Computed values

Calculations on NaV2O4F [Pmmn] with HSE06 yield a V/N of 13.0 Å³ per atom.
With r2SCAN, we obtain for tetragonal Hf₆BiCeSi₈O₃₂ [I4̄, No. 82] a crystallographic density Dx of 6.67 g/cm^3, a decomposition energy (negative if stable) of 40 meV/atom and a cohesive energy of the solid of 6.83 eV atom⁻¹.
With r2SCAN, we obtain for brownmillerite-type In₂Sr₂O₅(110) surface a surface energy σ of 1.26 J/m^2.
Calculations on monoclinic Cd₂Mg₂Te₃Se [C2, No. 5] with r2SCAN+rVV10 yield a modulus of rigidity of 14 GPa and a Young's modulus (Y) of 38 GPa.
Calculations on tetragonal Fe₂Mn₄V₅ [I4/mmm, No. 139] with r2SCAN yield an average formation energy E_f for a vacancy set of 2.74 eV.
With r2SCAN, we obtain for tetragonal Ni₄YP₄(001) surface [P4/mmm, No. 123] (NM calculation) a work function of 5.20 eV.
Calculations on cubic Ni₂Mg [Fd3̄m, No. 227] with r2SCAN, harmonic yield a minimum optical phonon frequency at q = 0 (r2SCAN, imaginary given as negative) of 133 cm^-1, a r2SCAN maximum zone-center phonon frequency without the nonanalytic correction of 354 cm^-1, a softest cell-doubling zone-boundary phonon in r2SCAN (imaginary frequencies given as negative) of 94 cm^-1, a most negative vibrational frequency with the r2SCAN meta-GGA (0 if all frequencies are real) of 0 cm^-1, a highest r2SCAN phonon frequency of 354 cm^-1 and a mean vibrational frequency from the r²SCAN functional of 208 cm^-1.
With r2SCAN, we obtain for the (11-23) surface of RhB [P63/mmc] a surface energy σ of 2.15 J/m^2.
With HSE06, we obtain for monoclinic HfCuKSe₃ [P2₁/m, No. 11] a computed band-gap energy of 1.35 eV. As measured, it has a band gap of 1.3 eV (powder, diffuse reflectance).
Calculations on the (001) surface of (NH4)2CsAgZn4F12 [Pm] with r2SCAN yield a surface energy σ of 0.44 J/m^2.
With r2SCAN+rVV10, we obtain for monoclinic GeSb₃Te₆ [P2₁/m, No. 11] a V/N of 32.8 Å³ per atom.
With r2SCAN, we obtain for tetragonal SnInAu₂Sc₂ [P4̄m2, No. 115] a magnetic moment per atom of 0.00 μB per atom.
Calculations on tetragonal AlK₂F₅ [P4/mmm, No. 123] with r2SCAN yield an EST (hole) of 1.73 eV and an energy of the self-trapped hole level above the valence band maximum of 4.33 eV.
With r2SCAN, we obtain for a neutral oxygen vacancy (V_O) in pyrochlore Sc₂Ge₂O₇ a total magnetic moment change ΔM upon vacancy formation of 0.00 μB.
Calculations on orthorhombic CoTcB [Pnma, No. 62] with r2SCAN (remark: the magnetic order is undecided) yield a magnetic moment per atom of 0.24 μB per atom.
With r2SCAN, we obtain for monoclinic Ca₄H₈N₂ [Cm, No. 8] a decomposition energy (negative if stable) of 50 meV/atom.